[r²SCAN] Nb4C2SiGe (P-6m2), (11-20) surface, 6.4 Å film: mean distance to the closest neighbouring atom = 2.237 Å, slab thickness between the outermost nuclei = 5.027 Å, minimum interatomic distance = 2.063 Å
[HSE06] GeOSe2Sr(100) (P212121), 9.3 Å thick: calculated Eg (direct) = 2.838 eV [measured: bulk GeOSe2Sr (P212121): band gap = 3.16 eV (UV-vis diffuse reflectance)]
[PBEsol] Ba2CuO6Te (I4/mmm), niobium-on-tellurium substitution, site fraction 1/4: substitutional energy = -5.1 eV
[r²SCAN] CaMo6Te6 (P-6), neutral tellurium vacancy defect (site 1 of 2), 26-atom simulation cell: average outward displacement of the defect's nearest neighbors = 0.009 Å, maximum host-atom displacement = 0.167 Å
[PBEsol] Cs2PdTe2(100) (Immm), 4.1 Å thick: surface energy σ = 0.5 J m⁻²
[PBEsol] La8Ge5As (I-4), neutral As-on-Ge antisite (site 1 of 2), 28-atom cell: density of states within about 0.4 eV of the Fermi energy = 0.684 states/eV per atom
[LDA] ordered In0.4Ga0.4Al0.2As(100) (I-4m2), 6.2 Å thick: EA = 4.9 eV
[PBEsol] L21 Cu2GdIn(110), 7.0 Å thick: density of states within about 0.2 eV of the Fermi energy = 0.730 states/eV per atom, spin polarization ratio near the Fermi energy = -14.40 %, maximum atom-resolved spin moment = 7.011 μB
[PBEsol] Pt3Te8(0001) (R-3), 3.6 Å thick (remark: doubtful): work function Φ = 3.9 eV
[PBEsol] Ag2Ti (P6/mmm): Debye temperature ΘD from the average sound velocity = 290.2 K
[r2SCAN+rVV10] Ni4Ru(110) (I4/m), 11.9 Å thick: density of states within about 0.2 eV of the Fermi energy = 1.542 states/eV per atom
[PBEsol+SOC] Fe2Co2Al7 (C2/m), (010) surface, 3.7 Å film: surface energy σ = 2.3 J m⁻²
[HISS+SOC] B2CoLaRu (I-4m2): density of states within about 0.2 eV of the Fermi energy = 0.136 states/eV per atom
[HSE06] As2BaHfO8 (C2/m), nitrogen-on-oxygen substitution (site 2 of 3), site fraction 1/24 (remark: doubtful): calculated widest band gap in the vicinity of the Fermi level = 2.859 eV
[PBEsol] Mn2O8Sn3 (C2/m): net magnetization = 0.8 μ_B/atom
[PBEsol] Fe2Mn (P-3m1): net magnetization = 1.6 μ_B/atom
[HSE03+SOC] Br4F2Rb2Ta(110) (C2/m), 17.8 Å thick: density of states within about 0.2 eV of the Fermi energy = 0.512 states/eV per atom
[r²SCAN] ordered In0.2Ga0.8As0.2Sb0.8(11-20) (R3m), 4.3 Å thick: mean distance to the closest neighbouring atom = 2.567 Å, slab thickness between the outermost nuclei = 3.148 Å, minimum interatomic distance = 2.400 Å
[LDA] Pb6S4SeTe (Cm), neutral lead vacancy defect (next to 3 S and 2 Te), 36-atom cell, μi = μi(pure element): formation energy E_f = 2.2 eV
[MS-B86bl] Al5CoSc3 (Amm2): density of states within about 0.4 eV of the Fermi energy = 0.499 states/eV per atom
[r²SCAN] CrIrPt2 (P4/mmm), Ga substituting for Pt, 1 in 16: lattice constant a = 3.847 Å, c lattice constant = 3.893 Å, average distance from the dopant site to its 12 nearest neighbors = 2.717 Å, relative change in volume per atom = -0.088 %
[r2SCAN-L] Th7Te12 (P-6), neutral C interstitial, 38-atom cell, Te-rich (remark: doubtful: it includes the strain energy of another functional's geometry): formation energy E_f = 0.2 eV
[r²SCAN] half-Heusler GaLiSi(110), 4.1 Å thick: ionization potential = 3.4 eV
[HSE06] AgAuS4 (P2/c) (remark: doubtful: two programs disagree under PBEsol): median optical transition energy = 4.310 eV